First-principles data

| Crystal | Space group | System | observed | Theory | Remark | Result |
|---|---|---|---|---|---|---|
| ordered GaP$_{0.375}$As$_{0.625}$ | #3 | ε_[100] = -0.75%, uniaxial | - | r2SCAN | - | effective mass of electrons 0.08 m₀ |
| AlPN$_2$ | - | two-dimensional crystal, biaxially strained in plane by +0.8% | - | r2SCAN | - | EA 4.26 eV |
| HfZrSi$_2$O$_8$ | #119 | - | - | PBEsol | - | calculated bandgap energy 4.78 eV |
| YGa$_3$N$_4$ | #6 | using the InGa$_3$N$_4$ cell parameters | - | GW (G₀W₀@PBE) | - | calculated smallest direct gap 2.579 eV |
| Mg$_4$SnSeTe$_4$ | #160 | - | - | PBEsol | - | calculated smallest direct gap 1.098 eV |
| wurtzite InSb | - | - | InSb (F-43m): highest zone-centre phonon 184.8 cm⁻¹ | PBE | without LO-TO splitting | maximum zone-center phonon frequency (no LO-TO splitting) 165 cm-1 |
| Co4HfZrSi4 | Cmmm | +1.8% shear strain between [010] and [100] | - | PBEsol | - | average distance from each atom to its closest neighbor 2.337 Å; distance from silicon to the closest atom in its first coordination shell 2.211 Å; longest Si bond length in the first coordination shell 2.332 Å |
| NaLaAg$_2$Zn$_2$ | #8 | uniaxial ε_[010] = +1.6%, ε$_⊥$ = 0 | - | PBE | - | density of states N(E) averaged over approximately E$_F$ ± 0.2 eV 0.606 states/eV per atom; strain-induced change in total energy 1.506 meV/atom; uniaxial normal stress (compression negative) 1.443 GPa |
| Cu2O | Pn-3m | - | - | MACE-MPA-0+D3(BJ) (machine-learned potential) | - | lowest optical phonon frequency at Γ (imaginary shown as negative) 50.51 cm-1 |
| SrNaIn$_2$ | #225 | ε_[110] = -0.8%, uniaxial | - | PBE | without LO-TO splitting | maximum zone-center phonon frequency (no LO-TO splitting) 144 cm-1 |
| HfPd | #63 | using the HfAl cell parameters | - | r2SCAN | - | average distance from each atom to its closest neighbor 2.745 Å; average distance from the Pd site to its 11 nearest neighbors 2.914 Å |
| CsW$_3$O$_9$ | #191 | at 10 gigapascals | - | PBEsol | - | volume 13.4 Å3/atom |
| B2 CoSi | - | - | - | PBE | - | density of states N(E) averaged over approximately E$_F$ ± 0.2 eV 0.860 states/eV per atom; spin polarization near E$_F$ -56.61 %; largest local spin magnetic moment μ$_{spin}$ 0.557 μB; ΔE relative to P213 202.3 meV/atom |
| SnSi4C5 | Cm | - | - | PBE | - | direction-averaged hole mass m$_h$ (harmonic mean) 0.639 m₀ |
| 3C-SiC | #216 | biaxially strained by +1.5% in the (001) plane | - | EDIP (force field) | - | lowest optical phonon frequency at Γ (imaginary shown as negative) 1072 cm-1 |
| ordered W$_{0.5}$Mo$_{0.5}$O$_3$ | #25 | - | - | PBEsol | - | volume 13.9 Å3/atom |
| Ni4Si3Ge | Pm | -2.25% biaxial strain in the (010) plane, other dimensions held | - | PBE | - | average distance from each atom to its closest neighbor 2.277 Å; distance from silicon to the closest atom in its first coordination shell 2.258 Å; longest Si bond length in the first coordination shell 2.702 Å |
| RbMg$_2$AsSe | #119 | biaxially strained by -1% in the (001) plane | - | PET-OMAD-S+D3(BJ) (machine-learned potential) | - | strain-induced change in total energy 1.515 meV/atom; average in-plane stress (σ$_{xx}$ + σ$_{yy}$)/2 (tensile > 0) -0.794 GPa |
| ordered In$_{0.5}$Sc$_{0.5}$N | #33 | - | - | PBE | doubtful | direction-averaged hole mass m$_h$ (harmonic mean) 2.946 m₀ |
| fluorite-type LuH2 | Fm-3m | +0.75% biaxial strain in the (110) plane | unstrained LuH2 (Fm-3m): highest zone-centre phonon 1200 cm⁻¹ (powder, Raman spectroscopy) | PET-OMAD-S (machine-learned potential) | without LO-TO splitting | maximum zone-center phonon frequency (no LO-TO splitting) 1218 cm-1 |
| TaW$_3$Se$_6$Te$_2$ | #6 | - | - | PBE | - | calculated bandgap energy 0.00 eV |
| TiSn$_3$S$_8$ | #166 | biaxially strained by +2.25% in the (0001) plane | - | PBEsol | - | lattice strain perpendicular to the (0001) planes -1.113 % |
| Cd$_3$Se$_2$Te | #36 | biaxially strained by +2% in the (010) plane | - | bond-order (force field) | - | volume 30.3 Å3/atom |
| GdPt3 | Pm-3m | - | - | MACE-MPA-0 (machine-learned potential) | - | aggregate compressional wave velocity V$_P$ 3.982 km/s; polycrystalline shear wave velocity 2.004 km/s; elastic Debye temperature θ$_D$ 255.3 K |
| In$_8$P$_3$As$_2$Sb$_3$ | #6 | biaxially strained by +1.5% in the (100) plane | - | PBEsol | - | volume 30.0 Å3/atom |
| GdOBr | #129 | biaxially strained by -3% in the (001) plane | unstrained GdOBr (P4/nmm): a = 3.895, c = 8.116 Å | PBE+D3(BJ) | - | cell parameter a 3.775 Å; lattice constant c 8.376 Å; D$_{calc}$ 7.042 g/cm3; average distance from each atom to its closest neighbor 2.540 Å; distance from bromine to the closest atom in its first coordination shell 3.132 Å; longest Br bond length in the first coordination shell 4.311 Å |
| WTiO$_4$ | #65 | biaxially strained by +1.5% in the (001) plane | - | PBEsol | - | volume 10.9 Å3/atom |
| Cs$_2$HgSe$_2$ | #55 | - | - | r2SCAN | - | direction-averaged hole mass m$_h$ (harmonic mean) 2.887 m₀ |
| ZnSiN$_2$ | #166 | - | - | PBEsol | - | volume 8.5 Å3/atom |
| K$_2$VW$_5$O$_{18}$ | #65 | - | - | r2SCAN | - | magnetization M 0.03 μ_B/atom |
| BaPbZrNbO$_6$ | #25 | - | - | PBE | - | calculated bandgap energy 0.00 eV |
| ZrWN2 | P-6 | -1.5% biaxial strain in the (10-10) plane | - | PBE | - | calculated bandgap energy 0.00 eV |